DFT results

PET-OMat-S (machine-learned potential) predicts that Mn2CoNiP2 (P21/m, monoclinic) has a formation enthalpy of -0.62 eV per atom.

DFT (PBEsol) predicts that CaHfIrZn (F-43m) has a formation enthalpy of -0.31 eV per atom.

AM05 gives In5GaSb6 (Cm) a formation enthalpy of -0.10 eV per atom.

PBE+D3(BJ) predicts that NbMo2S6 (Cm, monoclinic) has a formation enthalpy of -1.08 eV per atom.

PET-OMat-S (machine-learned potential) predicts that CoPdSi2 (P21) has a formation enthalpy of -0.41 eV per atom.

PET-MAD-S 1.6 (machine-learned potential) gives Al2In4P2As3Sb (P1) a formation enthalpy of -0.41 eV per atom.

r2SCAN meta-GGA predicts that Sr2SnBiP2 (P4mm, tetragonal) has a formation enthalpy of -0.82 eV per atom.

MACE-MPA-0 (machine-learned potential) gives CoNi4Si5 (Cmmm) a formation enthalpy of -0.31 eV per atom.

MS2 gives Pb2ZrTiO6 (Pmm2, orthorhombic) (remark: doubtful: it includes the strain energy of another functional's geometry) a formation enthalpy of -2.54 eV per atom.

DFT (PBEsol) gives MoAlB MAB phase (Cmcm, orthorhombic) a formation enthalpy of -0.49 eV per atom. In experiments on it, the formation enthalpy is -132 kJ/mol (layered orthorhombic MoAlB, ceramic, 298 K, thermal analysis and calorimetry with literature data for MoB and Al).

r2SCAN meta-GGA gives ordered Cd0.5Zn0.5Te (P3m1, trigonal) a formation enthalpy of -0.54 eV per atom.

r2SCAN meta-GGA predicts that CoNi2Si6 (Immm) (remark: doubtful: it includes the strain energy of another functional's geometry) has a formation enthalpy of -0.42 eV per atom.